Ge₃N₂O₃ in Cmcm, #63 by GGA-PBEsol -> ρ_calc 5.684 g/cc, average nearest-neighbor distance 1.905 Å, lattice constant a 3.705 Å, lattice constant b 9.630 Å, lattice parameter c 9.626 Å, mean distance d_avg of the 6 nearest atoms from the Ge site 1.968 Å
RbCd2BO3Cl2 in R32 by HSE -> ρ_calc 3.139 g/cc, average nearest-neighbor distance 2.014 Å, lattice constant a 5.242 Å, lattice parameter c 29.34 Å, average distance between Cd and its 3 nearest neighbours 2.171 Å
CMn₃Zn in Pm3̄m, #221, +2.4% biaxial strain in the (110) plane by r²SCAN -> ρ_calc 6.213 g/cc, average nearest-neighbor distance 2.159 Å, shortest C nearest-neighbour distance 1.997 Å, longest C–X distance (X = first-shell neighbor) 2.031 Å, perpendicular strain ε⊥ along the (110) normal -1.084 %
PTa in Pnma, #62 by GGA-PBEsol -> ρ_calc 11.20 g/cc, average nearest-neighbor distance 2.479 Å, lattice constant a 5.937 Å, lattice constant b 3.298 Å, lattice parameter c 6.415 Å, mean distance d_avg of the 6 nearest atoms from the Ta site 2.558 Å [lab value: PTa (α): density 11.04 g/cm³ (X-ray)]
Cs2NaAlBr3F3 in Fmm2 by r²SCAN -> ρ_calc 3.694 g/cc, average nearest-neighbor distance 2.420 Å, lattice constant a 8.173 Å, lattice constant b 11.12 Å, lattice parameter c 12.11 Å, average nearest-neighbor distance for fluorine atoms 1.710 Å
Fe₂IrRuSn₄Sr₂ in C222, #21 by GGA-PBEsol -> ρ_calc 8.087 g/cc, average nearest-neighbor distance 2.738 Å, lattice constant a 6.095 Å, lattice constant b 11.64 Å, lattice parameter c 6.106 Å, mean distance d_avg of the 4 nearest atoms from the Sn site 2.583 Å
ordered Al₀.₅Ga₀.₅N in Cmmm, #65 by HSE -> ρ_calc 4.564 g/cc, average nearest-neighbor distance 1.889 Å, lattice constant a 7.517 Å, lattice constant b 7.688 Å, lattice parameter c 3.141 Å, average distance between Ga and its 4 nearest neighbours 1.946 Å
Sr5ZnO6 in C2/m by r²SCAN -> ρ_calc 5.167 g/cc, average nearest-neighbor distance 2.370 Å, lattice constant a 6.118 Å, lattice constant b 10.83 Å, lattice parameter c 6.107 Å, conventional-cell β 107.8 °
MoNbV₂ in C2, #5 by GGA-PBEsol -> ρ_calc 8.225 g/cc, average nearest-neighbor distance 2.636 Å, average distance between V and its 8 nearest neighbours 2.675 Å, average distance between Nb and its 8 nearest neighbours 2.683 Å
Au₂CuIn₂Sb in R3m, #160 by r²SCAN -> ρ_calc 10.05 g/cc, average nearest-neighbor distance 2.705 Å, lattice constant a 4.538 Å, lattice parameter c 22.48 Å, mean distance d_avg of the 4 nearest atoms from the Cu site 2.779 Å
BaIrZnIn in R3m by r²SCAN -> ρ_calc 8.090 g/cc, average nearest-neighbor distance 2.847 Å, lattice constant a 4.457 Å, lattice parameter c 18.25 Å, mean distance d_avg of the 6 nearest atoms from the Ir site 2.677 Å
As₂KMg₄P in P4/mmm, #123 by r²SCAN -> ρ_calc 2.667 g/cc, average nearest-neighbor distance 2.753 Å, lattice constant a 4.390 Å, lattice parameter c 10.25 Å, mean distance d_avg of the 20 nearest atoms from the K site 4.034 Å
ordered MgS₀.₅Se₀.₅ in P3m1, #156 by r²SCAN -> ρ_calc 2.725 g/cc, average nearest-neighbor distance 2.480 Å, lattice constant a 4.116 Å, lattice parameter c 6.630 Å, minimum distance from Mg to any other atom 2.450 Å
LiMg in P-6m2 by GGA-PBEsol -> ρ_calc 1.234 g/cc, average nearest-neighbor distance 3.092 Å, lattice constant a 3.103 Å, lattice parameter c 5.041 Å, mean distance d_avg of the 12 nearest atoms from the Mg site 3.098 Å
CaMg₂Ni₂ in I4/mmm, #139 by r²SCAN -> ρ_calc 3.621 g/cc, average nearest-neighbor distance 2.577 Å, lattice constant a 4.158 Å, lattice parameter c 10.93 Å, mean distance d_avg of the 5 nearest atoms from the Ni site 2.553 Å
Cu₅Pd in P6̄2m, #189 by r²SCAN -> ρ_calc 9.692 g/cc, average nearest-neighbor distance 2.557 Å, lattice constant a 4.466 Å, lattice parameter c 4.207 Å, mean distance d_avg of the 12 nearest atoms from the Cu site 2.576 Å
AsF₆Na in R3̄, #148 by r²SCAN -> ρ_calc 3.352 g/cc, average nearest-neighbor distance 1.810 Å, lattice constant a 5.071 Å, lattice parameter c 14.14 Å, mean distance d_avg of the 6 nearest atoms from the As site 1.744 Å [lab value: a = 5.336, c = 13.979 Å (powder XRD)]
LuNbS4 in P2/c by HSE -> ρ_calc 5.194 g/cc, average nearest-neighbor distance 2.435 Å, lattice constant a 6.187 Å, lattice constant b 6.552 Å, lattice parameter c 6.428 Å, conventional-cell β 103.6 °
C₂Nb₂Ta in Immm, #71 by r²SCAN -> ρ_calc 9.942 g/cc, average nearest-neighbor distance 2.154 Å, lattice constant a 3.106 Å, lattice constant b 4.498 Å, lattice parameter c 9.343 Å, mean distance d_avg of the 4 nearest atoms from the Ta site 2.195 Å
CMo in Cmcm, #63 by r²SCAN -> ρ_calc 7.966 g/cc, average nearest-neighbor distance 2.130 Å, lattice constant a 3.025 Å, lattice constant b 9.969 Å, lattice parameter c 2.986 Å, mean distance d_avg of the 2 nearest atoms from the C site 2.130 Å [lab value: CMo (phase not stated): density 9.15 g/cm³ (298 K)]
MgPbS₂ in P6₃mc, #186 by r2SCAN+rVV10 -> ρ_calc 4.823 g/cc, average nearest-neighbor distance 2.533 Å, lattice constant a 3.986 Å, lattice parameter c 14.79 Å, mean distance d_avg of the 3 nearest atoms from the Pb site 2.747 Å
N₄Si₂SrZn in I4̄, #82 by r²SCAN -> ρ_calc 4.656 g/cc, average nearest-neighbor distance 1.893 Å, lattice constant a 5.004 Å, lattice parameter c 7.554 Å, mean distance d_avg of the 4 nearest atoms from the Sr site 2.439 Å
In₄SSb₄Zn in R3m, #160 by r²SCAN -> ρ_calc 5.349 g/cc, average nearest-neighbor distance 2.699 Å, lattice constant a 4.536 Å, lattice parameter c 54.55 Å, mean distance d_avg of the 4 nearest atoms from the Sb site 2.792 Å
Ba2SrCaAu in P4/mmm by r²SCAN -> ρ_calc 3.991 g/cc, average nearest-neighbor distance 3.365 Å, lattice constant a 6.469 Å, lattice parameter c 5.957 Å, mean distance d_avg of the 6 nearest atoms from the Au site 3.149 Å